DFT results

chalcopyrite ZnSnAs₂ by RPBE => lattice constant a 6.006 Å, lattice constant c 12.044 Å; vs measured: a = 5.851, c = 11.703 Å (experimental value quoted from earlier work)